Computed values

At the DFT (r2SCAN) level, Rb₃₄Sr₇S₂₄ (#1) shows a volume per atom of 37 Å³/atom. According to DFT (r2SCAN), K4TiRuO6 (Amm2) has a formation enthalpy of -2.0 eV/atom. According to hybrid DFT (HSE06), BaCoOS (#63) has a calculated E_gap of 3.1 eV. Experiment gives it a band gap of 1.3 eV (single crystal, 295 K, optical conductivity from reflectance). At the DFT (r2SCAN) level, CuMn2O4 (R-3m) shows a density of 5.51 g/cm^3, a ΔE vs. competing phases of 26 meV per atom, an E_coh of 4.80 eV/atom and a DOS(EF) of 0.43 per eV per atom. In the lab, CuMn2O4 (Fd-3m) shows a density of 5.01 g/cm³. At the DFT (r2SCAN) level, NaMoF₄ (#14) shows a density of 3.86 g/cm^3, a ΔE vs. competing phases of 8 meV per atom and an E_coh of 4.45 eV/atom. At the hybrid DFT (HSE06) level, BaLa2O4 (Cc) shows a calculated E_gap of 5.2 eV. According to DFT (r2SCAN), BaCu2Sb2 (I4/mmm) has a volume per atom of 24 Å³/atom. According to DFT (r2SCAN), Mn₆Fe₃Ga (#109) (remark: the magnetic order is undecided) has a site magnetic moment (max.) of 3.78 Bohr magnetons, a magnetisation μ0M of 0.57 T, a magnitude of the spin polarization at the Fermi level of 15 % and an energy by which FM order is favored over the best competing order of -101 meV per magnetic atom.